Calculated properties

## intermetallic LuScVFe3 (space group No. 160)
DFT (r2SCAN) results
average volume per atom: 15.9 Å³/atom

## β-chromium(III) oxyhydroxide (space group No. 31)
r²SCAN+U results
bulk modulus B: 182 GPa
observed: bulk modulus 191 GPa (300 K, synchrotron X-ray diffraction to 6.2 GPa)

## dilanthanum tritelluride (space group No. 115), spin polarisation off
r²SCAN+rVV10 results
formation enthalpy: -1.84 eV/atom
observed: La2Te3 (I-43d): formation enthalpy -784.9 kJ/mol

## AuSbO (space group No. 14)
r²SCAN+rVV10 results
formation enthalpy: -0.76 eV/atom

## NaMgSiF7 (space group No. 74)
DFT (r2SCAN) results
bulk modulus B: 58 GPa

## Cs6K2AuTl11 (space group R-3c)
DFT (r2SCAN) results
average volume per atom: 43.9 Å³/atom

## YAuRu2O6 (yttrium gold ruthenium oxide) (space group No. 41)
DFT (r2SCAN) results
max. atomic moment: 1.10 μB
volume magnetization μ_0M: 0.00 T
abs(P(E_F)): 0.00 %
ferromagnetic stabilization energy relative to the lowest competing magnetic order: -132 meV per magnetic atom

## SbSiSe4 (space group No. 12), spin polarisation off
r²SCAN+rVV10 results
formation enthalpy: -0.27 eV/atom

## CaGa2As2 (space group R-3m)
r²SCAN+rVV10 results
average volume per atom: 22.6 Å³/atom

## ScVWO7 (scandium vanadium tungsten oxide) (space group No. 166)
r²SCAN+rVV10 results
average volume per atom: 14.4 Å³/atom

## ferric niobate (space group No. 12)
DFT (r2SCAN) results
magnetic moment per atom: 0.00 μB per atom

## cation-ordered rock-salt trilithium niobate
DFT (r2SCAN) results
formation enthalpy: -2.63 eV/atom

## TiIrF5 (titanium iridium fluoride) (space group No. 83)
r²SCAN+U results
magnetic moment per atom: 0.00 μB per atom

## Ni2FeAlV2O8 (space group C2/m), start: HSE06
spin-polarised G0W0 from HSE06 (with r²SCAN+U's spin-orbit coupling added) results
G0W0(HSE06) quasiparticle gap including SOC: 2.66 eV
splitting between majority- and minority-spin CBMs (HSE06-based G0W0, SOC included): 1.73 eV
onset of unoccupied d states measured from E_C (G0W0+SOC, HSE06 starting point): 0.00 eV

## Ag3NiNbO5 (silver nickel niobium oxide) (space group No. 12)
r²SCAN+U results
remark: the magnetic order is undecided
max. atomic moment: 1.68 μB
volume magnetization μ_0M: 0.00 T
ferromagnetic stabilization energy relative to the lowest competing magnetic order: 0.0 meV per magnetic atom

## intermetallic Fe6InSn (space group No. 187)
DFT (r2SCAN) results
average volume per atom: 14.1 Å³/atom